Calculated properties

Within DFT (r2SCAN), HoRuB2 [Pnma] is found to have a formation energy of -0.7 eV/atom. TlBi2As2 [R-3m] was studied in rev-vdW-DF2, where its formation energy equals 0.1 eV/atom. Fe₃Ge₂O₈ [P2₁/c] was studied in r2SCAN+U, where its formation energy equals -1.8 eV/atom. InGa3Bi3As [R3m] was studied in DFT (r2SCAN), where its formation energy equals -0.1 eV/atom. NiPt₃H₂ [R-3m] was studied in DFT (r2SCAN), where its formation energy equals 0.1 eV/atom. When Ni3TeO6 (R3) is measured, the formation enthalpy is -1265 kJ/mol (powder, 298 K, transpiration vapour pressure). Within r2SCANh, trinickel tellurate [R3] is found to have a formation energy of -1.4 eV/atom. AgZn₂AlS₄ [Pmn2₁] was studied in HSE06+D3, where its formation energy equals -0.9 eV/atom. Within DFT (r2SCAN), RuPo₂ [Pnnm] is found to have a formation energy of -0.1 eV/atom. ZnPt₃O₇ [Pnma] was studied in DFT (r2SCAN), where its formation energy equals -0.8 eV/atom. Within r2SCAN+rVV10, Ca₂ZrN₂ [R-3m] is found to have a formation energy of -1.4 eV/atom. Within DFT (r2SCAN), TiWP₄ [Cm] is found to have a formation energy of -0.6 eV/atom. LiW₃O₈ [P-1] was studied in DFT (r2SCAN), where its formation energy equals -2.2 eV/atom.